Calculated properties

PBE gives the (11-20) surface plane of theta-TaN [P-6m2] (10.2-Å-thick slab) a N(E) within ~0.2 eV of EF of 0.411 states/eV per atom.

HSE06@PBE predicts that a 2D sheet of ordered In0.5Al0.25Ga0.25Se (remark: doubtful) has a conduction band minimum below the vacuum level of 4.03 eV.

PBEsol gives a (110) film of AuPt (about 8 Å thick, with Al for the outermost Au) a N(E) within ~0.2 eV of EF of 0.427 states/eV per atom.

PET-OMat-S (machine-learned potential) gives ordered Cs4.5K1.5InAs3 [Pm] an ω_max(Γ) of the simulation cell of 196.4 cm⁻¹ and a mixing energy relative to Cs6InAs3 and K6InAs3 in the P21/m structure of 6.856 meV/atom.

PBE gives BiSbNb2Cl16 [C2] (remark: doubtful: it includes the strain energy of another functional's geometry) a mixing energy relative to BiNbCl8 and SbNbCl8 in the P2 structure of -0.197 meV/atom.

HSE06 gives lanthanum at the strontium position (12-fold site) in Ruddlesden–Popper Sr3Ti2O7 (sublattice concentration 1/12) (remark: doubtful) a net μ_spin per cell of 0.000 Bohr magnetons and a maximum local spin moment of 0.000 Bohr magnetons.

PBE+D3 predicts that a 2D sheet of SnSSe [Cm] (2 monolayers) (remark: doubtful) has a conduction band minimum below the vacuum level of 5.18 eV.

HSE06 predicts that the (11-20) surface plane of wurtzite CdS (10.3-Å-thick slab) has a conduction band minimum below the vacuum level of 3.93 eV. Experimentally, CdS (P63mc) has an electron affinity of 4.8 eV (single crystal, photoemission).

PBE gives the (11-20) surface plane of Al3Sb2As [P3m1] (8.6-Å-thick slab) a computed bandgap of 0.86 eV.

PET-OMAD-S+D3(BJ) (machine-learned potential) predicts that the (11-20) surface plane of wurtzite MgTe (4.6-Å-thick slab) has a surface energy per unit area of 0.48 J/m².

PBE predicts that the (0001) surface plane of 4H-Ag [P63/mmc] (7.3-Å-thick slab) has an avg. NN distance rNN of 2.919 angstrom, a vertical distance between the film's topmost and bottommost nuclei of 4.784 angstrom and a shortest interatomic distance of 2.919 angstrom.

PBEsol predicts that the (001) surface plane of bcc In (7.4-Å-thick slab) has a computed bandgap of 0.00 eV. Measurements on bulk In (I4/mmm) find a band gap of 0 eV (a metal, no gap).

HSE06@PBE predicts that the (010) surface of CdAs [Pbca] (7.8 Å film) has a conduction band minimum below the vacuum level of 3.73 eV.

PBEsol+D3(BJ) predicts that the (001) surface plane of Zn2C [P42/mnm] (8.2-Å-thick slab) has a N(E) within ~0.2 eV of EF of 0.230 states/eV per atom.

PBE gives the (100) surface plane of D023-ZrGa3 (8.0-Å-thick slab) a N(E) within ~0.2 eV of EF of 0.358 states/eV per atom.

LDA predicts that the (001) surface plane of C54 TiSi2 (4.3-Å-thick slab) has an E_vac − EF of 4.23 eV. In the lab, TiSi2 (Fddd) shows a work function of 3.95 eV.

PBEsol gives the (0001) surface plane of hcp Ti (13.9-Å-thick slab) an E_vac − EF of 4.46 eV. Measurements on the (0001) surface of Ti (P63/mmc) find a work function of 4.45 eV (hcp, (0001) face).

PBE gives a neutral Hf-on-Ti antisite (site 1 of 2) in HfZrTi2O8 [Pm] (24-atom cell, from the pure elements) a defect formation enthalpy ΔHf of -0.90 eV.

PBEsol predicts that the (100) surface plane of TiNbO4 [Cmmm] (13.2-Å-thick slab) has a surface energy per unit area of 0.74 J/m².

PBE+D3(BJ) gives Cd2ZnSe3 [I-4m2] (remark: doubtful: it includes the strain energy of another functional's geometry) a formation energy of -0.54 eV atom⁻¹.

r2SCAN predicts that a neutral Cu vacancy in CuAl4 [Immm] (35-atom cell, Al-rich) (remark: doubtful: it includes the strain energy of another functional's geometry) has a defect formation enthalpy ΔHf of 0.79 eV.

PBE gives the (100) surface plane of Sr2CuO2Br2 [I4/mmm] (4.0-Å-thick slab) an E_vac − EF of 5.35 eV.

PBEsol gives the (110) surface plane of B1 AlN (10.0-Å-thick slab) a computed bandgap of 1.09 eV. As measured, bulk AlN (hexagonal) has a band gap of 6.2 eV (300 K, direct).

optB86b-vdW predicts that Hf [Fm-3m] has a N(E) within ~0.2 eV of EF of 1.436 states/eV per atom and a ⟨vF⟩ of 4.750 10⁵ m/s.